At the DFT (r2SCAN) level, AuMn2VO4 (space group Pmmm) shows a total magnetic moment per atom of 1.45 μB per atom.
According to DFT (LDA), hexagonal NiS (in the NiAs lattice) has a total magnetic moment per atom of 0.00 μB per atom.
According to DFT-PBEsol, Fe2Co2PdNi3 (space group Pmm2) (+3% [100]/[010] shear strain) has a total magnetic moment per atom of 1.38 μB per atom.
According to DFT-PBEsol, Ni2AlO4 (space group Fd-3m) has a total magnetic moment per atom of 0.43 μB per atom.
At the PBE+U level, Ag3FeNi2O6 (space group C2/m) shows a total magnetic moment per atom of 0.58 μB per atom.
According to hybrid DFT (HSE06), HfMo2TiO8 (space group P2/m) (+1% uniaxial strain along [001]) has a total magnetic moment per atom of 0.33 μB per atom.
At the rSCAN level, CoInNi (space group P3m1) shows a total magnetic moment per atom of 0.00 μB per atom.
According to DFT (r2SCAN), Tl2Pb2CrO6 (space group I4/mmm) has a total magnetic moment per atom of 0.15 μB per atom.
In the lab, CoPd3 (phase not stated) at ambient pressure shows a saturation moment per atom of 0.84 μB. At the DFT (r2SCAN) level, CoPd3 (space group P4/mmm) (at 8 GPa) shows a total magnetic moment per atom of 0.74 μB per atom.
According to DFT (r2SCAN), Ca2Cr2O5 (space group Pbam) (+2% biaxial strain in the (001) plane) (remark: not the ground state) has a total magnetic moment per atom of 0.67 μB per atom.
At the DFT-PBEsol level, CoMo (space group Pm-3m) shows a total magnetic moment per atom of 1.00 μB per atom.
At the vdW-DF2 level, FeCo3 (space group P4/mmm) shows a total magnetic moment per atom of 1.81 μB per atom.
According to DFT-PBE, Cs7CrAs4 (space group Pmn21) has a total magnetic moment per atom of 0.00 μB per atom.
According to PBE+U, O3-NaVO2 (biaxial ε_∥ = -1.5%, (001) plane) (remark: not the ground state) has a total magnetic moment per atom of 0.50 μB per atom.
At the rVV10 level, RhCo (space group P-6m2) (biaxial ε_∥ = +1%, (11-20) plane) shows a total magnetic moment per atom of 1.26 μB per atom.
At the DFT (r2SCAN) level, EuBi3 (space group P4/mmm) (+1.5% biaxial strain in (001), no Poisson relaxation) shows a total magnetic moment per atom of 0.00 μB per atom.
According to DFT-PBEsol, IrCoNiAl3 (space group P3m1) has a total magnetic moment per atom of 0.03 μB per atom.
According to DFT-PBE, ZrNi3C4 (space group P63/m) has a total magnetic moment per atom of 0.00 μB per atom.
Experiment gives unstrained Fe0.2Co0.8 (alloy) a saturation moment per atom of 1.95 μB. At the DFT-PBE level, FeCo4 (space group I4/mmm) (under uniaxial strain of +2% in the [100] direction, other dimensions fixed) shows a total magnetic moment per atom of 1.79 μB per atom.
According to DFT-PBEsol, γ-HMnO2 has a total magnetic moment per atom of 0.00 μB per atom.
According to PBE+U, TiVO4 (space group Pmn21) (+2.25% [001]/[100] shear strain) has a total magnetic moment per atom of 0.17 μB per atom.
At the DFT-PBEsol level, MnFeNi2 (space group Pmmm) (biaxial ε_∥ = -1%, (100) plane) shows a total magnetic moment per atom of 1.85 μB per atom.
According to PW91, TaCo2Cu (space group P3m1) has a total magnetic moment per atom of 0.74 μB per atom.
In the lab, unstrained Mn2CoGe (F-43m) shows a saturation moment per atom of 0.7475 μB (polycrystal, 5 K, SQUID). At the SCAN level, inverse Heusler Mn2CoGe (space group F-43m) (-0.5% uniaxial strain along [001]) (remark: doubtful) shows a total magnetic moment per atom of 0.75 μB per atom.